Calculated properties

We ran PBEsol+U+V (U and V by linear response) on KFe3O6 (potassium iron oxide) (C2/m) (element: Fe) and found that its largest moment of an atom by PBEsol+U+V is 3.88 μB.

When FeTaV2O8 (iron tantalum vanadium oxide) (Immm) (double counting: following, kelvin: 600) is calculated with PBEsol+DMFT at 600 K, the magnetic ions' share of the states at the poorer edge of that gap is 0.0 %.

When K2TcCl6 (potassium hexachlorotechnetate(IV)) (Fm-3m) (bands: r2scan) is calculated with constrained RPA (on r²SCAN's bands without spin), the repulsion U in the frontier d bands by constrained RPA is 3.5 eV, the Hund's coupling J in the frontier d bands by constrained RPA is 0.27 eV, the ratio U/W of the frontier d bands by constrained RPA is 6.23 and the ratio of the cost of moving an electron between two ions to its orbitals' spread by hopping is 7.26.

When K4I3Br (Pm-3m) is calculated with r²SCAN+rVV10, the volume is 41.2 Å³ per atom.

We ran LDA on Sb3O7(OH) (P1) and found that its volume is 10.9 Å³ per atom.

When ordered Cs0.5Rb0.5CrBr3 (P21) is calculated with r²SCAN+rVV10, the largest atomic moment is 3.53 μB, the magnetisation is 0.00 T and the lead of parallel spins over the best other order is -3 meV per magnetic atom.

We ran r2SCAN on AgSc2AsTe2 (P-3m1) and found that its net moment is 0.00 μB per atom.

When Cu2AlBS4 (I-4) is calculated with PBE, the volume is 16.5 Å³ per atom.

We ran r2SCAN on the Ce-Mn-Ni compound CeMnNi4 (F-43m) and found that its net moment is 0.84 μB per atom. In the lab, it shows a saturation moment per atom of 0.8233 μB (cubic MgCu4Sn-type, 2 K, magnetization).

When Os2SbPTe2 (P21) (no spin) is calculated with PBE, the density is 10.30 g/cm³ and the cohesive energy is 4.79 eV/atom.

When Sr2Bi3F13 (Cm) is calculated with PBE, the calculated least direct gap is 4.52 eV.

We ran r2SCAN on the Ba-Ca-Bi compound BaCa2Bi2 (P-3m1) and found that its energy of formation is -1.15 eV per atom.